Computed values

DFT (LDA) gives MoSeTe (P-6m2) an average volume per atom of 22 Å³/atom.
MACE-MPA-0 (machine-learned potential) gives VCo3 (I4/mmm) an average volume per atom of 11 Å³/atom. Experimentally, VCo3 (P6/mmm) has a volume of 11.21 Å³/atom (diffraction).
MACE-MPA-0 (machine-learned potential) predicts that ScWPt2 (Amm2) has an average volume per atom of 17 Å³/atom.
DFT-PBE predicts that bcc La (4 GPa) has an average volume per atom of 35 Å³/atom. Experiment gives La (Fm-3m) at ambient pressure a volume of 37.13 Å³/atom (diffraction).
DFT-r2SCAN predicts that Hf3WSi8 (Amm2) has an average volume per atom of 16 Å³/atom.
DFT-PBEsol predicts that Sc2In3AlN6 (Pm) (uniaxially strained by -1% along [100]) has an average volume per atom of 11 Å³/atom.
SevenNet-0 (machine-learned potential) gives Mg7ZnO8 (P2/m) (3 GPa) an average volume per atom of 10 Å³/atom.
DFT-PBEsol predicts that WS3 (Pm-3m) (+2.4% biaxial strain in the (111) plane) has an average volume per atom of 25 Å³/atom.